[DFT (r2SCAN)] monoclinic H4MnO2Cl2 (C2/m), -1.5% uniaxial strain parallel to [001] (remark: not the ground state): volume = 12.8 Å³/atom; vs measured: unstrained H4MnO2Cl2 (C2/m): volume 13.22 Å³/atom (diffraction)
[PBEsol+D3(BJ)] tetragonal NOClF4 (I4cm), pressurized to 1 GPa: volume = 13.0 Å³/atom